Crystal  Space group  System  lab value  Functional  Result
Fe$_2$B$_5$C$_7$  Amm2  -  -  DFT-PBEsol  ΔH$_f$ 0.06 eV per atom
MgFeScO$_4$ (magnesium iron scandium oxide)  P4$_1$22  -  -  r2SCAN+U  calculated direct band gap 3.07 eV
Sr10Mg5W3Mo2O30  I4/m  -  -  DD-r2SCANH with spin-orbit coupling  calculated band gap 4.55 eV
Zr4Mo3Tc5  P-6m2  -  -  DFT-r2SCAN  crystal density 9.03 g/cm^3; signed distance to the hull of all other phases (positive above) 44 meV/atom; atomization energy per atom 6.16 eV per atom; DOS at E$_F$ 1.14 per eV per atom
LiTl$_2$ZnScTe$_4$  R3m  temperature: 600, bands: hse06, carriers: holes, doping: 19  -  r2SCAN's bands fitted to HSE06's (with spin-orbit coupling)  band gap used in the calculation (HSE06 with spin-orbit coupling) 0.71 eV
LuO(NO3)  I-4  (001) surface  -  DFT-r2SCAN  surface formation energy 0.23 J m⁻²
RuSe$_2$ (ruthenium selenide)  Pa$\bar{3}$  -  -  DFT-HSE06  calculated direct band gap 1.41 eV
Cd$_2$Se$_7$O$_{16}$  P1  -  -  DFT-HSE06  calculated direct band gap 4.56 eV; calculated E$_g$ (with SOC) 4.51 eV
PtSiS3  C2/m  wavelength: 355, thickness: 2000, diameter: 50, bias: 3, gap: HSE06, bands: semilocal  -  AMSET (on r2SCAN's bands)  photodiode electron mobility μ$_n$ 218.5 cm2/V·s; hole mobility in the photodiode 34.5 cm2/V·s
SnW$_2$O$_8$ (tin tungsten oxide)  P2/c  -  -  DFT-r2SCAN  ΔH$_f$ -2.12 eV per atom
RuTe2  Pa-3  -  -  Meep, on r2SCAN with the gap of HSE06  wire-grid polarizer extinction ratio at 365 nm 51.3 dB; transmission of the wire grid at 365 nm 53 %
ordered CdSe$_{0.5}$S$_{0.5}$  Pna2$_1$  -  -  DFT-HSE06  calculated band gap 1.89 eV
Ta$_2$VIr$_3$Ge$_3$ (tantalum vanadium iridium germanide)  Imm2  -  -  Meep, on r2SCAN with the gap of HSE06  wire-grid polarizer extinction ratio at 365 nm 56.7 dB; transmission of the wire grid at 365 nm 58 %
RbGaP$_2$ (rubidium gallium phosphide)  P2$_1$  -  -  DFT-r2SCAN  shear elastic modulus 20 GPa; E 50 GPa
intermetallic Na$_2$PdSn  F$\bar{4}$3m  -  -  r2SCAN, from the optical spectrum  intraband plasma frequency 5.91 eV
Sc$_2$GaS$_4$ (scandium gallium sulfide)  R$\bar{3}$m  (02$\bar{2}$7)-oriented surface  -  DFT-r2SCAN  surface formation energy 0.42 J m⁻²
ScNbO$_4$ (scandium niobium oxide)  Pnc2  -  ScNbO4 (monoclinic wolframite-type, P2/c): band gap 4.8 eV (powder, UV-vis diffuse reflectance)  DFT-HSE06  calculated direct band gap 5.02 eV; crystal density 4.81 g/cm^3; signed distance to the hull of all other phases (positive above) 15 meV/atom
LaTa$_2$O$_6$ (lanthanum tantalum oxide)  P4/mmm  -  -  DFT-r2SCAN  polarization contrast in reflectance at 633 nm 1 points
brannerite-type CdV2O6  C2/m  -  density 4280 kg/m³, or 4.28 g/cm³  r2SCAN+U  crystal density 4.81 g/cm^3; signed distance to the hull of all other phases (positive above) -11 meV/atom
intermetallic Li$_2$PdAg$_2$  I4/mmm  -  -  DFT-r2SCAN  minimum over directions of the r2SCAN phonon-limited resistivity ρ at 300 K 4.53 uOhm cm
Ge$_3$SeS$_5$  P31m  -  -  r2SCAN+rVV10  crystal density 4.14 g/cm^3; atomization energy per atom 3.62 eV per atom
Mo$_2$SiS$_6$  P$\bar{3}$m1  temperature: 300, mass of: Mo, mass: 183.8  -  Boltzmann equation in r2SCAN+rVV10, with Mo's mass set to 183.8  coherence fraction κ$_C$/(κ$_P$ + κ$_C$) at 300 K from r2SCAN BTE calculations with one element's mass modified 0.20 %; Γ$_{4ph}$/Γ$_{total}$ of heat-carrying phonons at 300 K (r2SCAN, BTE, mass of one element changed) 2.4 %; Λ$_{50}$ at 300 K (phonon BTE, r2SCAN, mass of one element changed) 155.1 nm; BTE-calculated LTC along the a axis at 300 K using r2SCAN with one element assigned a different mass 74.95 W/(m K); phonon thermal conductivity along the b axis at T = 300 K from r²SCAN Boltzmann transport calculations with the mass of one atomic species modified 74.95 W/(m K); lattice thermal conductivity along the c axis at 300 K (BTE, r2SCAN, one element's mass modified) 1.28 W/(m K)
CsZnSF  Cmcm  -  -  DFT-HSE06  calculated direct band gap 3.70 eV; calculated E$_g$ (with SOC) 3.46 eV; crystal density 4.21 g/cm^3; signed distance to the hull of all other phases (positive above) 109 meV/atom
Pt$_7$Te$_2$Se$_6$  P$\bar{3}$m1  spin-orbit: if heavy  -  the Boltzmann equation for a metal (r2SCAN, scaled by Ziman's formula, with PBEsol's spin-orbit correction)  electrical resistivity due to phonon scattering at 77 K in the Ziman approximation, using r2SCAN with any correction for spin-orbit interaction 6.13 uOhm cm
intermetallic MgAuGa  Pnma  -  -  DFT-r2SCAN  bulk modulus K 88 GPa
monoclinic ScOF  -  temperature: 300  -  DFT-r2SCAN  r2SCAN-BTE phonon thermal conductivity at 300 K, maximised over all directions 9.39 W/(m K); direction-averaged phonon thermal conductivity of the isotopically pure crystal at 300 K from the Boltzmann transport equation with r2SCAN 8.03 W/(m K); 4ph scattering rate Γ$_{4ph}$ normalised by the total rate for heat-carrying modes at 300 K (BTE with r2SCAN force constants) 7.4 %; MFP below which phonons contribute 50% of κ$_{lat}$ at 300 K (r²SCAN, BTE) 10.1 nm; κ$_{lat}$ along the a axis at 300 K from the phonon Boltzmann equation in r2SCAN 6.48 W/(m K); r2SCAN lattice thermal conductivity κ$_L$ in the b direction at 300 K from the phonon Boltzmann equation 8.23 W/(m K)
ordered CuIn$_{1.5}$Al$_{0.5}$  R3m  -  -  r2SCAN, from the Fermi surface  average unscreened plasma frequency 7.78 eV
Ag2MgGeS4  I-42m  temperature: 900, bands: hse06, carriers: holes, doping: 19  -  phonons at Γ and the response to a field (r2SCAN)  zero-frequency dielectric constant ε(0) given to AMSET 8.2; effective polar phonon frequency in energy units 39 meV
Ta$_9$As (tantalum arsenide)  Cmcm  -  -  r2SCAN+rVV10  bulk modulus K 208 GPa
Mn$_2$Ti$_3$GeO$_{12}$  C2/m  -  -  r2SCAN+U  ΔH$_f$ -2.57 eV per atom
Y$_3$SnSe$_2$ (yttrium tin selenide)  P$\bar{3}$m1  -  -  DFT-r2SCAN  bandwidth of hyperbolic dispersion 0.00 eV; chroma 4; lightness index L* 66; a* value 4; CIE 1976 colour parameter b* 0.0; plasma energy (minimum over polarisation directions) 2.70 eV
intermetallic MgHgSn  F$\bar{4}$3m  -  -  r2SCAN+rVV10  atomic volume 25.8 Å3/atom